TiGaF<sub>5</sub> (C2/c, #15), neutral Ga antisite on the Ti site (Ga<sub>Ti</sub>), 28-atom cell by DFT-HSE06 => theoretical widest gap near the Fermi level 2.756 eV, theoretical gap between filled and empty levels 2.075 eV, net spin moment of the cell 1 μB, largest spin moment on one atom 0.231 μB
MgZn<sub>2</sub>S<sub>3</sub> (P31m, #157), Cl substitutional on S (Cl<sub>S</sub>) (next to 4 Zn), 1 in 18 by DFT-r2SCAN => theoretical widest gap near the Fermi level 2.855 eV, theoretical gap between filled and empty levels 0.000 eV
zinc orthosilicate (Zn<sub>2</sub>SiO<sub>4</sub>) (I-42d, #122), Se substitutional on Zn (Se<sub>Zn</sub>), 1 in 12 by DFT-HSE06 => theoretical widest gap near the Fermi level 2.957 eV, theoretical gap between filled and empty levels 2.957 eV; vs measured: undoped Zn2SiO4 (willemite, R-3): band gap = 5.4 eV
Al<sub>2</sub>PSb (Pmc2<sub>1</sub>, #26) by mBJ => theoretical widest gap near the Fermi level 1.437 eV, theoretical gap between filled and empty levels 1.437 eV
Ga<sub>3</sub>AlNP<sub>3</sub> (Pmm2, #25), Ge substitutional on Al (Ge<sub>Al</sub>), 1 in 4 by DFT (LDA) => theoretical widest gap near the Fermi level 0.490 eV, theoretical gap between filled and empty levels 0.000 eV
Al2S2Se (I41md), neutral Se-on-S antisite, 40-atom cell by DFT-HSE06 => theoretical widest gap near the Fermi level 3.835 eV, theoretical gap between filled and empty levels 3.835 eV
orthorhombic perovskite barium titanium oxide by DFT-HSE06 => theoretical widest gap near the Fermi level 3.882 eV, theoretical gap between filled and empty levels 3.882 eV; vs measured: BaTiO3 (tetragonal, P4mm): band gap = 3.3 eV
FrBrCl<sub>3</sub> (P1, #1), I substitutional on Cl (I<sub>Cl</sub>) (site 5 of 6), 1 in 18 by DFT-HSE06 => theoretical widest gap near the Fermi level 3.500 eV, theoretical gap between filled and empty levels 3.500 eV
Sn<sub>4</sub>Ge<sub>4</sub>SeTe<sub>7</sub> (P1, #1) by SG4 => theoretical widest gap near the Fermi level 0.248 eV, theoretical gap between filled and empty levels 0.248 eV
ScCuSnS<sub>3</sub> (P2<sub>1</sub>/m, #11), neutral interstitial He atom (He<sub>i</sub>), 36-atom cell by DFT-HSE06 (remark: doubtful: the cells may differ in a second way, such as a distortion that only some of them made, so their differences needn't come from the stated change) => theoretical widest gap near the Fermi level 1.875 eV, theoretical gap between filled and empty levels 1.875 eV
ZrGe<sub>2</sub>N<sub>4</sub> (Cc, #9), In substitutional on Zr (In<sub>Zr</sub>), 25% In by r2SCAN0 => theoretical widest gap near the Fermi level 2.863 eV, theoretical gap between filled and empty levels 2.863 eV, net spin moment of the cell 1 μB, largest spin moment on one atom 0.640 μB
Pb<sub>4</sub>S<sub>2</sub>SeTe (Pm, #6) by DD-RSH-CAM => theoretical widest gap near the Fermi level 0.586 eV, theoretical gap between filled and empty levels 0.586 eV
rhombohedral lanthanum aluminum oxide, Rh substitutional on Al (Rh<sub>Al</sub>), 1 in 8 by DFT-HSE06 => theoretical widest gap near the Fermi level 4.699 eV, theoretical gap between filled and empty levels 4.699 eV; vs measured: undoped LaAlO3 (R-3c): band gap = 5.6 eV (single crystal, optical measurement)
In<sub>5</sub>Ga<sub>3</sub>Se<sub>8</sub> (Pm, #6), Sb substitutional on Se (Sb<sub>Se</sub>) (site 8 of 8), 1 in 16 by r2SCAN+D3(BJ) => theoretical widest gap near the Fermi level 0.579 eV, theoretical gap between filled and empty levels 0.000 eV
Mg<sub>7</sub>AuC<sub>12</sub> (P1, #1), close pair by r2SCAN+rVV10 => theoretical widest gap near the Fermi level 0.569 eV, theoretical gap between filled and empty levels 0.569 eV
La2NiPtO6 (C2/m), Fe substituting for Ni, 1 in 4 by DFT-r2SCAN (remark: not the ground state) => theoretical widest gap near the Fermi level 0.926 eV, theoretical gap between filled and empty levels 0.000 eV
Tl2PdBr4 (P4/mmm), neutral Br vacancy, 28-atom cell by DFT (LDA) => theoretical widest gap near the Fermi level 0.630 eV, theoretical gap between filled and empty levels 0.144 eV
Sr<sub>2</sub>SnI<sub>6</sub> (R-3m, #166) by DD-r2SCANH => theoretical widest gap near the Fermi level 3.275 eV, theoretical gap between filled and empty levels 3.275 eV
Mg<sub>4</sub>CdZnO<sub>6</sub> (C2/m, #12) by DFT-PBEsol => theoretical widest gap near the Fermi level 2.465 eV, theoretical gap between filled and empty levels 2.465 eV
FrTl2F7 (Cmmm) by DFT-r2SCAN => theoretical widest gap near the Fermi level 2.590 eV, theoretical gap between filled and empty levels 2.590 eV
Cd5ZnSe3Te3 (P3m1), Sb substituting for Te (site 2 of 3), 1 in 9 by DFT-HSE06 (remark: doubtful) => theoretical widest gap near the Fermi level 0.993 eV
Rb<sub>2</sub>Zn<sub>2</sub>OS<sub>2</sub> (C2/m, #12) by GW (G0W0@r2SCAN) => theoretical widest gap near the Fermi level 3.854 eV, theoretical gap between filled and empty levels 3.854 eV
SrPb2O2Cl2 (C2/m), neutral Li interstitial, 28-atom cell by rVV10 => theoretical widest gap near the Fermi level 2.124 eV, theoretical gap between filled and empty levels 0.000 eV
2H-ScCuO2 (P63/mmc) by DD-PBE0 => theoretical widest gap near the Fermi level 3.885 eV, theoretical gap between filled and empty levels 3.885 eV; vs measured: ScCuO2 (phase not stated): optical gap = 3.3 eV
chalcopyrite zinc tin diphosphide (I-42d, #122), Te substitutional on Zn (Te<sub>Zn</sub>), 10% Te by DFT-HSE06 => theoretical widest gap near the Fermi level 1.131 eV, theoretical gap between filled and empty levels 1.131 eV; vs measured: ZnSnP2 (chalcopyrite, I-42d): band gap = 1.45 eV (300 K, direct, undoped)
niobium oxydibromide (NbOBr<sub>2</sub>), vanadium substitutional on Nb in a sheet, 1 in 8 by DFT-HSE06 => theoretical widest gap near the Fermi level 1.982 eV, theoretical gap between filled and empty levels 1.982 eV
CaH<sub>2</sub>PbO<sub>2</sub>Br<sub>2</sub> (Cm, #8), S substitutional on O (S<sub>O</sub>) (3-fold site), 1 in 8 by PBE0 => theoretical widest gap near the Fermi level 4.523 eV, theoretical gap between filled and empty levels 4.523 eV
Mo<sub>2</sub>Se<sub>3</sub>Te, neutral Se antisite on the Te site (Se<sub>Te</sub>) in a sheet, 36-atom cell by vdW-DF2 => theoretical widest gap near the Fermi level 1.388 eV, theoretical gap between filled and empty levels 1.388 eV
ZrSn<sub>2</sub>O<sub>6</sub> (P-31m, #162), Sc substitutional on Zr (Sc<sub>Zr</sub>), 1 in 6 by DFT-HSE06 => theoretical widest gap near the Fermi level 4.633 eV, theoretical gap between filled and empty levels 0.157 eV, net spin moment of the cell 1 μB, largest spin moment on one atom 0.101 μB
Ba<sub>2</sub>LaNbO<sub>6</sub> (C2/m, #12), Mn substitutional on Nb (Mn<sub>Nb</sub>), 1 in 4 by DFT-HSE06 => theoretical widest gap near the Fermi level 2.911 eV, theoretical gap between filled and empty levels 0.524 eV, net spin moment of the cell 2 μB, largest spin moment on one atom 2.668 μB
rock-salt CaO (Fm-3m), Pd substituting for Ca, 1 in 16 by DD-r2SCANH (remark: doubtful) => theoretical widest gap near the Fermi level 4.541 eV; vs measured: undoped CaO (NaCl type, Fm-3m): band gap = 7.0 eV (approximate value)
Si10C9Br (P3m1), middle pair by B1WC => theoretical widest gap near the Fermi level 0.973 eV, theoretical gap between filled and empty levels 0.848 eV